First-principles data

According to DFT-r2SCAN, tetragonal Ir5 P1 W1 (#123) has a bulk modulus B<sub>0</sub> of 331 GPa. At the DFT-r2SCAN level, rhombohedral Br1 Cl2 Rb1 (#166) shows a D<sub>calc</sub> of 3.19 g/cm3, a decomposition energy (negative if stable) of -48 meV per atom and a cohesion energy of 2.38 eV/atom. At the r²SCAN+U+rVV10 level, triclinic As1 Fe1 H1 Li1 O5 (#2) shows a formation energy of -1.68 eV/atom. According to r²SCAN+U, LiMnF4 (P21/c) (remark: the magnetic order is undecided) has a maximum magnetic moment on an individual atom of 3.28 μ_B, a magnetization of 0.71 T and a lowest energy among non-FM spin configurations, referenced to FM of 0.2 meV per magnetic atom. According to DFT-r2SCAN, Li2Tl (R-3m) has a D<sub>calc</sub> of 5.59 g/cm3, a decomposition energy (negative if stable) of 117 meV per atom, a cohesion energy of 1.91 eV/atom and a total DOS at the Fermi energy of 0.50 per eV per atom. According to DFT-PBE, TbOH (F-43m) has a mean atomic volume of 12.7 Å³/atom. According to DFT-r2SCAN, hexagonal Ga1 In2 Mn1 O6 (#187) has a formation energy of -1.95 eV/atom. At the r²SCAN+rVV10 level, tetragonal Br1 Gd3 O4 (#123) shows a formation energy of -3.46 eV/atom. According to DFT-r2SCAN, ReP2O7 (Pa-3) has a D<sub>calc</sub> of 4.32 g/cm3, a decomposition energy (negative if stable) of 42 meV per atom and a cohesion energy of 5.45 eV/atom. According to DFT-r2SCAN, monoclinic ordered Hf<sub>0.5</sub>Ti<sub>0.5</sub>O<sub>2</sub> (#13) has a D<sub>calc</sub> of 7.26 g/cm3, a decomposition energy (negative if stable) of 19 meV per atom and a cohesion energy of 7.28 eV/atom. Measurements on Hf0.5Ti0.5O2 (Pbcn) find a density of 7.21 g/cm³. According to r²SCAN+U, monoclinic Nb2 O6 V1 (#14) has a D<sub>calc</sub> of 5.30 g/cm3. At the DFT-r2SCAN level, monoclinic Br5 Cl3 K2 Mo2 (#5) shows a mean atomic volume of 30.4 Å³/atom. According to r²SCAN+rVV10, tetragonal Ba2 K2 O1 Te2 (#139) has a D<sub>calc</sub> of 4.43 g/cm3, a decomposition energy (negative if stable) of 78 meV per atom and a cohesion energy of 3.90 eV/atom. At the r²SCAN+rVV10 level, monoclinic Ir2 Pb1 Se3 (#4) shows a magnetization M of 0.00 μB per atom. At the DFT-PBE level, trigonal C3 S4 Ta5 (#156) shows a formation energy of -0.84 eV/atom. At the r²SCAN+rVV10 level, monoclinic I2 Pt1 (#12) shows a formation energy of -0.12 eV/atom. In experiments on I2 Pt1 (phase not stated), the formation enthalpy is -17 kJ/mol (298.15 K). According to DFT-r2SCAN, defect chalcopyrite CdGa<sub>2</sub>Se<sub>4</sub> (#82) has a D<sub>calc</sub> of 5.16 g/cm3, a decomposition energy (negative if stable) of -19 meV per atom and a cohesion energy of 3.16 eV/atom. When it is measured, the density is 5.32 g/cm³ (defect chalcopyrite). At the r²SCAN+U level, triclinic Fe1 O1 (#2) shows a mean atomic volume of 10.7 Å³/atom. Experiment gives Fe1 O1 (R-3m) a volume of 10.07 Å³/atom (8 K, diffraction). At the r²SCAN+U level, orthorhombic Fe1 K1 O2 (#19) shows a D<sub>calc</sub> of 3.30 g/cm3. According to DFT-HSE06, hexagonal Ba1 Cu2 Li2 P2 (#194) has a calculated direct gap E<sub>g</sub>^dir of 1.03 eV, a D<sub>calc</sub> of 4.62 g/cm3 and a decomposition energy (negative if stable) of -16 meV per atom. According to DFT-PBE, Ca3Cu (Pnma) has a mean atomic volume of 32.5 Å³/atom. At the r²SCAN+U level, monoclinic Mn2 Ni1 O6 Y1 (#7) shows a maximum magnetic moment on an individual atom of 3.35 μ_B, a magnetization of 0.56 T, an abs((N_↑ − N_↓)/(N_↑ + N_↓)) at E<sub>F</sub> of 100 % and a lowest energy among non-FM spin configurations, referenced to FM of -28 meV per magnetic atom. At the r²SCAN+rVV10 level, Cs2Tl2IBr3 (R-3m) shows a calculated direct gap E<sub>g</sub>^dir of 3.02 eV. According to HSE06+D3, AsTeCl (P63mc) has a calculated bandgap of 1.54 eV. According to DFT-r2SCAN, orthorhombic La3 Sn4 (#63) has a D<sub>calc</sub> of 6.75 g/cm3, a decomposition energy (negative if stable) of -1 meV per atom, a cohesion energy of 4.41 eV/atom and a total DOS at the Fermi energy of 0.40 per eV per atom. According to DFT-PBE, cubic B6 U1 (#221) has a mean atomic volume of 9.6 Å³/atom. According to r²SCAN+D4, hexagonal Mo1 Te2 (#187) has a D<sub>calc</sub> of 6.82 g/cm3 and a decomposition energy (negative if stable) of 29 meV per atom. When Mo1 Te2 (P63/mmc) is measured, the density is 7.7 g/cm³. According to DFT-PBE, TiNb2 (P4/mmm) has a mean atomic volume of 17.7 Å³/atom. At the DFT-PBE level, GdIr4B4 (P42/n) shows a magnetization M of 0.00 μB per atom. According to DFT-r2SCAN, EuSi3 (I-4m2) has a mean atomic volume of 20.5 Å³/atom. At the r²SCAN+U+rVV10 level, monoclinic Al1 Bi2 Mn1 O6 (#7) shows a calculated bandgap of 0.21 eV. At the HSEsol level, orthorhombic Cl2 Ge1 Y2 (#59) shows a formation energy of -1.82 eV/atom.